First-principles data

Ba2TcSe4 (No. 139) / r2SCAN / volume per atom: 28.1 A^3/atom
PtAg (R-3m), at 2.5 GPa / PET-MAD-S 1.6 (machine-learned potential) / volume per atom: 15.9 A^3/atom
AgIn2AsSe2 (No. 119) / PBEsol / volume per atom: 27.7 A^3/atom
Hg3PdGa2Al3 (No. 189) / HSE06 / volume per atom: 19.2 A^3/atom
Al4SiC4 (P63mc), -1% uniaxial strain along [0001] / r2SCAN / volume per atom: 11.1 A^3/atom [experimental value: unstrained Al4SiC4 (P63mc): volume 11.20 Å³/atom (298 K, diffraction)]
FeNi2Ga (No. 123), at 5 gigapascals / SevenNet-l3i5 (machine-learned potential) / volume per atom: 11.5 A^3/atom
TiVCSi (No. 164), -2.4% axial strain in the [0001] direction / PET-OMAD-S (machine-learned potential) / volume per atom: 11.7 A^3/atom
In4AlAs3Sb2 (Imm2) / PBEsol / volume per atom: 29.5 A^3/atom
InScCl6 (No. 5) / rev-vdW-DF2 / volume per atom: 26.1 A^3/atom
Na2IrBr5 (No. 123) / LDA / volume per atom: 28.9 A^3/atom
C6H3Cl2NO2 (P21/m), at 6 GPa / PET-OMat-S+D3(BJ) (machine-learned potential) / volume per atom: 10.0 A^3/atom [experimental value: C6H3Cl2NO2 (P21/m) at ambient pressure: volume 13.26 Å³/atom (293 K, diffraction)]
Ba2FeNbO6 (P4/mmm), started as P4/mmm / r2SCAN / volume per atom: 13.4 A^3/atom